Calculated properties

When K₂Co₂O₅ (C2/m, no. 12) is calculated with r2SCAN+U, the largest atomic moment is 2.83 μB, the magnetisation is 0.00 T and the lead of parallel spins over the best other order is -138 meV per magnetic atom.
We ran r2SCAN+U on Ca3WO6 (R3) and found that its volume is 13.3 Å³/atom. Measurements on Ca3WO6 (P21/c) find a volume of 12.91 Å³/atom (diffraction).